Simulation summary

| Formula | Space group | Functional | Atomic volume [A^3/atom] | experiment |
|---|---|---|---|---|
| anatase-type SnO2 | I41/amd | SevenNet-l3i5 (machine-learned potential) | 14.2 | SnO2 (P42/mnm): volume = 11.97 Å³/atom (diffraction) |
| tetragonal In$_4$N$_2$PAs | I$\bar{4}$2m, no. 121 | r²SCAN | 20.8 | - |
| orthorhombic InAl$_2$As$_2$Sb | Imm2, no. 44 | PBE+D3(BJ) | 26.5 | - |
| monoclinic ZrGeSi$_4$N$_8$ | Pm, no. 6 | PET-MAD-S 1.6 (machine-learned potential) | 11.8 | - |